According to r2SCAN meta-GGA, antiperovskite Ca₃GeN (spin-paired calculation) has an atomic volume of 22.0 Å³/atom. Experiment gives Ca3GeN (Pm-3m) a volume of 21.53 Å³/atom (diffraction).
According to HSE06 hybrid DFT, KCa2LaF8 (I4/mmm) has an atomic volume of 15.3 Å³/atom.
According to r²SCAN+rVV10, orthorhombic Ba₄Ti₃O₁₀ (Fmm2, No. 42) has an atomic volume of 13.8 Å³/atom.
At the r2SCAN meta-GGA level, monoclinic Ti₃W (P2₁/m, No. 11) shows an atomic volume of 16.8 Å³/atom.
At the r²SCANh level, tetragonal Pb₁₆Ti₁₅GeO₄₈ (I4/mmm, No. 139) shows an atomic volume of 12.0 Å³/atom.
At the r²SCAN+U level, monoclinic Ni₂V₂O₇ (P2₁/c, No. 14) shows an atomic volume of 11.4 Å³/atom. When it is measured, the volume is 11.33 Å³/atom (diffraction).
At the r²SCANh level, Y17Bi6SbO36 (P1) shows an atomic volume of 15.5 Å³/atom.
According to r2SCAN meta-GGA, rhombohedral Sr₂₄Ca₇MnO₃₂ (R3m, No. 160) has an atomic volume of 16.4 Å³/atom.
According to r2SCAN meta-GGA, cubic PtSnTe (P2₁3, No. 198) has an atomic volume of 23.4 Å³/atom.
At the r2SCAN meta-GGA level, tetragonal Ni₂MnGe (I4/mmm, No. 139) shows an atomic volume of 12.1 Å³/atom.
According to r2SCAN meta-GGA, orthorhombic LaTaON₂ (Fmmm, No. 69) has an atomic volume of 13.1 Å³/atom.
At the r²SCAN+rVV10 level, Na2CO3 (P63/mmc) shows an atomic volume of 11.7 Å³/atom. When Na2CO3 (C2/m) is measured, the volume is 11.56 Å³/atom (295 K, diffraction).